formula & symmetry & case & lab value & theory & remark & result \\
\hline
SnSe2 & R-3m & +3% uniaxial strain along [11-20] & unstrained SnSe2 (1T layered hexagonal (trigonal), P-3m1): band gap 1.0 eV (optical absorption) & HSE03 & - & theoretical energy band gap 0.78 eV \\
Ga₂CuTlTe₄ & I4̄2m & - & - & r2SCAN+SOC & doubtful: it includes the strain energy of another functional's geometry & ΔHf -0.17 eV/atom \\
ZnBi2O6 & Pnnm & - & - & HSE06 & - & onset energy of strong light absorption (abs. coeff. 10/μm) 1.897 eV; optical reflectance for 589 nm light 23.24 %; RI at 589 nm 2.727; imaginary refractive index (589 nm) 0.566; RI at 193 nm 1.781; imaginary refractive index (193 nm) 0.604 \\
ReRbF₆ & Fm3̄m & - & - & PBEsol & - & magnetic moment per atom 0.25 μ_B/atom \\
C₁₀H₁₀Fe & P2₁/c & at 3 GPa & - & r2SCAN+D3(BJ) & - & lowest optical phonon frequency at Γ (imaginary shown as negative) 64.65 cm⁻¹ \\
MgCdS2 & P-3m1 & - & - & r2SCAN & - & C33 170.5 GPa; C44 18.42 GPa; ν_VRH 0.333; isotropic aggregate VP 5.246 km s⁻¹; polycrystalline transverse sound velocity 2.624 km s⁻¹; θD^el 327.4 K \\
Ga4Y3N7 & R3m & - & - & r2SCAN & - & electron band mass 0.34 m_e \\
CdAu₂SiTe₄ & I4̄2m & - & - & PBEsol+D3(BJ) & - & cell volume per atom 29.9 Å^3/atom \\
HfSb & Fm3̄m & - & - & PBEsol & - & mean density of states in a window of roughly ±0.2 eV centred on EF 0.582 states/eV per atom; mean Fermi velocity ⟨vF⟩ 6.919 10⁵ m/s; E − E(P63/mmc) 123.4 meV per atom \\
Ni₇Mo₂ & C2/m & - & - & EAM (force field) & doubtful: it relaxed to a cell whose proportions differ from the given one's by over 8% & bulk elastic modulus 150 GPa \\
Pt₂BaP & I4₁/amd & - & - & PET-OMat-S (machine-learned potential) & - & GH 11.84 GPa; VRH-averaged elastic modulus E 33.87 GPa; C11 125.4 GPa; C12 39.80 GPa; C13 57.32 GPa; C33 191.3 GPa \\
Ga₂SbP & Pmc2₁ & - & - & PET-OMAD-S+D3(BJ) (machine-learned potential) & - & GH 35.47 GPa; VRH-averaged elastic modulus E 90.58 GPa; ν_VRH 0.277; empirically predicted hardness HV 5.356 GPa; isotropic aggregate VP 4.683 km s⁻¹; polycrystalline transverse sound velocity 2.602 km s⁻¹ \\
Ge₂Si₇C & R3m & - & - & HSE06 & doubtful: it includes the strain energy of another functional's geometry & ΔHf 0.22 eV/atom \\
Ti₃HfCN₂ & P1 & -1.6% uniaxial strain along [100] & - & r2SCAN & - & cell volume per atom 11.6 Å^3/atom \\
Al₂GaIn₃Sb₆ & C222 & - & - & SevenNet-l3i5 (machine-learned potential) & - & bulk elastic modulus 38 GPa \\
MgHg5SeTe5 & P3m1 & -0.75% uniaxial strain along [1-100] & - & r2SCAN & - & total energy per atom referenced to zero strain 0.172 meV per atom; uniaxial normal stress (compression negative) -0.245 GPa \\
Cd₂Mg₅Ba & Immm & - & - & r2SCAN & - & mass per unit volume 3.697 g/cm3; mean NN distance 2.954 Å; a-axis lattice constant 4.581 Å; b lattice parameter 8.465 Å; cell length c 11.20 Å; mean Cd-site bond distance (CN = 7) 2.939 Å \\
C₁₂H₁₈Cd₂Cl₄N₆Te₂ & P1̄ & - & - & HSE06+D3(BJ) & - & lowest optical phonon frequency at Γ (imaginary shown as negative) 36.71 cm⁻¹ \\
C₂H₅F₆N₂Sb & P2₁/c & - & - & r2SCAN+D4 & - & ΔHf -1.28 eV/atom \\
HfAl₂BaO₆ & R3̄ & - & - & HSE06+BSE & - & optical reflectance for 589 nm light 9.347 %; RI at 589 nm 1.881 \\
Al₃CuCo₄ & Pmmm & at 1.5 GPa & - & AM05+SOC & - & mean density of states in a window of roughly ±0.2 eV centred on EF 0.638 states/eV per atom; largest on-site spin moment 0.488 Bohr magnetons; largest orbital moment magnitude on any atom 0.031 Bohr magnetons \\
Mg₃BN₃ & P4/mmm & - & - & PET-MAD-S 1.6 (machine-learned potential) & - & C44 22.67 GPa; ν_VRH 0.301; isotropic aggregate VP 8.268 km s⁻¹; polycrystalline transverse sound velocity 4.413 km s⁻¹; θD^el 666.2 K \\
CdPd₂ & C2/m & - & - & HSE06 & - & lowest optical phonon frequency at Γ (imaginary shown as negative) 88.77 cm⁻¹ \\
Zn₂Mg₂SeTe₃ & P3m1 & - & - & r2SCAN & - & electron band mass 0.15 m_e \\
Pb₃Se₄ & C2/m & - & - & r2SCAN & - & mean Pb-site bond distance (CN = 6) 2.987 Å \\
Hf₅Al₁₅La₃O₃₇ & Cc & - & - & HSE06 & doubtful: the cells may differ in a second way, such as a distortion that only some of them made, so their differences needn't come from the stated change & theoretical energy band gap 5.73 eV \\
Cs4MgCdSn2 & Cm & - & - & PBEsol+D3(BJ) & - & theoretical energy band gap 0.32 eV \\
RuCo3GeSi3 & R3 & - & - & MACE-MPA-0 (machine-learned potential) & - & ΔHf -0.51 eV/atom \\
AuPtMo & Cmmm & on the lattice of MoPdPt & - & PBEsol & - & θD^el 342.3 K \\
Pb₂Al₆Mn & P6̄2m & - & - & WC & - & cell volume per atom 19.3 Å^3/atom \\
CuPtBa₂Sb₂ & P6̄m2 & - & - & PBEsol & - & bulk elastic modulus 58 GPa \\
AuCu₂Ba₄ & P1 & P1 order & - & r2SCAN+D4 & doubtful: it includes the strain energy of another functional's geometry & E − E(C2/m ordering) -3.805 meV per atom \\